{"formula": "BaLa2HfO6", "sg": "R3", "xc": "DFT (r2SCAN)", "static εr": 19}
{"formula": "Hf2WB2", "sg": "P4/mbm", "case": "constrained to the Ta2WB2 lattice", "xc": "DFT (PBEsol)", "average DOS within approximately ±0.2 eV of the Fermi level [states/eV per atom]": 0.417}
{"formula": "VNi5", "sg": "P-62m", "xc": "MACE-MPA-0 (machine-learned potential)", "E_form [eV atom⁻¹]": -0.2}
{"formula": "CaFe2Si2", "sg": "I4/mmm", "case": "uniaxial strain ε = +1% along [100]", "xc": "hybrid DFT (HSE06)", "remark": "doubtful", "mean atomic volume [Å3/atom]": 17}
{"formula": "CrNi4", "sg": "I4/m", "case": "constrained to the MoNi4 lattice", "xc": "BEEF-vdW", "average DOS within approximately ±0.2 eV of the Fermi level [states/eV per atom]": 1.489}
{"formula": "gallium sesquisulfide", "sg": "Imm2", "case": "(001)-plane biaxial strain: -0.5%", "xc": "DFT (LDA)", "mean atomic volume [Å3/atom]": 20, "experiment": "unstrained Ga2S3 (Cc): volume = 21.34 Å³/atom (294 K, diffraction)"}
{"formula": "KGaTe2", "sg": "I4/mcm", "xc": "DFT (PBEsol)", "E_form [eV atom⁻¹]": -0.7}
{"formula": "Cu2VTeS3", "sg": "Cm", "xc": "rVV10", "E_form [eV atom⁻¹]": -0.5}
{"formula": "HfZrTi2Ni4Ge4", "sg": "Pm", "case": "shear strain of +3.38% between the [010] and [001] directions", "xc": "DFT (r2SCAN)", "remark": "without LO-TO splitting", "maximum zone-center phonon frequency (no LO-TO splitting) [cm⁻¹]": 294}
{"formula": "ZrTi2Ru3", "sg": "P4/mmm", "xc": "r2SCAN+SOC", "mean atomic volume [Å3/atom]": 15}
{"formula": "Sr3SeTe2", "sg": "P-3m1", "xc": "DFT (PBEsol)", "bulk modulus B [GPa]": 39}
{"formula": "NbWRuC", "sg": "P-6m2", "xc": "DFT (PBEsol)", "average DOS within approximately ±0.2 eV of the Fermi level [states/eV per atom]": 0.547, "arithmetic mean of the Voigt and Reuss shear moduli [GPa]": 124.2, "VRH Young's modulus [GPa]": 326.2, "second-order elastic constant C11 [GPa]": 488.3, "second-order elastic constant C12 [GPa]": 174.3, "second-order elastic constant C13 [GPa]": 192.2}
{"formula": "LaBr2I", "sg": "R-3m", "xc": "DFT (r2SCAN)", "directionally averaged hole effective mass (harmonic mean) [m_0]": 1.325}
{"formula": "Ag3AlGa2O6", "sg": "C2/m", "xc": "DFT (PBEsol)", "remark": "doubtful", "static εr": 11}
{"formula": "NiPtAl2", "sg": "P4/mmm", "xc": "LAK", "average DOS within approximately ±0.2 eV of the Fermi level [states/eV per atom]": 0.426, "average Fermi velocity [10⁵ m/s]": 6.414}
{"formula": "Pb5SSe3Te", "sg": "I4mm", "case": "uniaxial strain ε = -2.25% along [001]", "xc": "PET-OMat-S (machine-learned potential)", "lowest zone-center optical phonon frequency (negative if imaginary) [cm⁻¹]": -55.86}
{"formula": "Ti2GaC", "sg": "R3m", "xc": "HSE12s", "lowest zone-center optical phonon frequency (negative if imaginary) [cm⁻¹]": 119.8}
{"formula": "Zn4InGaO7", "sg": "P6_3/mmc", "case": "(11-20) plane strained biaxially by -3.6%, remaining dimensions unchanged", "xc": "DFT (r2SCAN)", "average nearest-neighbor distance [angstrom]": 1.917, "shortest Ga nearest-neighbour distance [angstrom]": 1.857, "maximum distance from Ga to its first-shell neighbors [angstrom]": 1.922}
{"formula": "B2NP", "sg": "P-4m2", "case": "(110)-plane biaxial strain: +1.2%", "xc": "DFT (r2SCAN)", "energy difference ΔE with respect to the unstrained lattice [meV atom⁻¹]": 4.098, "half-trace of the in-plane stress tensor (compression negative) [GPa]": 6.546}
{"formula": "LuZrF6", "sg": "Fm-3m", "xc": "SevenNet-0 (machine-learned potential)", "lowest zone-center optical phonon frequency (negative if imaginary) [cm⁻¹]": 28.71}
{"formula": "Al4NP3", "sg": "Amm2", "case": "at 8 GPa", "xc": "DFT (PBEsol)", "mean atomic volume [Å3/atom]": 16}
{"formula": "Na2SiGeH6", "sg": "Pm", "xc": "PBEsol+D3", "mean atomic volume [Å3/atom]": 12}
{"formula": "IrIn6", "sg": "P4/mmm", "case": "(001)-plane biaxial strain: -2%", "xc": "DFT (PBEsol)", "remark": "doubtful", "energy difference ΔE with respect to the unstrained lattice [meV atom⁻¹]": 3.268}
{"formula": "Sc2GeSb2Te7", "sg": "P-3m1", "xc": "rVV10", "bulk modulus B [GPa]": 33}